Simulation summary

crystal; space group; functional; calculated energy band gap [eV]; experimental value
ThZr(CN2)N2; R3m; hybrid DFT (HSE06); 2.57; -
ZnCrO4 (zinc chromate(VI)); Cmcm; G0W0 with spin-orbit coupling; 3.81; -
AgO; P21/c; hybrid DFT (HSE06); 1.07; band gap = 0.7 eV (monoclinic)
LiAlW2O8; P-4m2; evGW0; 7.08; -
CsYO2; P63/mmc; DFT (r2SCAN); 3.31; -
CaZnSn; F-43m; an optimally tuned hybrid with spin-orbit coupling; 0.74; -
Mg7CdTa4O18; P3; hybrid DFT (HSE06); 5.47; -
CsLiZnSe2; I-4m2; hybrid DFT (HSE06); 3.07; -
TlBiF6; R-3; hybrid DFT (HSE06); 2.87; -
SnP2S6; C2; r²SCAN+rVV10; 1.87; SnP2S6 (layered rhombohedral R3): band gap = 2.3 eV (single crystal, UV-Vis-NIR transmission)
ZnBeF4 (zinc fluoroberyllate); Cmcm; DFT (r2SCAN); 5.83; -
K3Na(S2O3)2; P-3m1; hybrid DFT (HSE06); 5.00; -